| compound | space group | case | experiment | functional | computed widest DOS gap near the Fermi level EF [eV] | computed E_gap (HOMO-LUMO) [eV] |
|---|---|---|---|---|---|---|
| HfPbO3 | P21/m, monoclinic | - | HfPbO3 (perovskite, Pbam): band gap = 3.4 eV (optical measurement) | LAK | 2.855 | 2.855 |
| In7NP6 | Cm, monoclinic | As at the P position (As(P)) (site 3 of 3), 1/12 substitution | - | HSE06 | 0.416 | 0.416 |
| red lead (Pb3O4) | - | - | band gap = 2.14 eV (red lead) | HSE06+SOC | 2.085 | 2.085 |
| sinoite (Si2N2O) | - | Nb at the Si position (Nb(Si)), 1/16 substitution | - | r2SCAN+rVV10 | 2.723 | 1.015 |
| CdZnTe2 | C2 | Al substituting for Cd (site 2 of 3), 1 in 9 | - | BLYP | 0.775 | 0.000 |
| Ga2BaSe4 | Cccm, orthorhombic | - | - | DD-PBE0 | 3.126 | 3.126 |
| In3GaSe3S | - | Pb substituting for Ga in a sheet, 1 in 4 | - | HSE06 | 1.286 | 0.000 |
| MoNa3O3F3 | R3, rhombohedral | neutral vacant Na site (Va(Na)) (site 3 of 3), supercell of 30 atoms | - | r2SCAN+D3(BJ)-ATM | 3.858 | 0.000 |